{"compound": "α-NiS", "space_group": "No. 194", "method": "GGA-PBE", "volume [Å³ per atom]": 13.5, "experimental value": "volume = 13.60 Å³/atom (diffraction)"}
{"compound": "Sn4SiGe3O16", "space_group": "No. 71", "method": "rigid-ion Morse (force field)", "volume [Å³ per atom]": 10.5}
{"compound": "Al2NP", "space_group": "R3m", "method": "GGA-PBE", "volume [Å³ per atom]": 15.3}
{"compound": "3C-Ag", "method": "EAM (force field)", "volume [Å³ per atom]": 17.1, "experimental value": "volume = 16.87 Å³/atom (diffraction)"}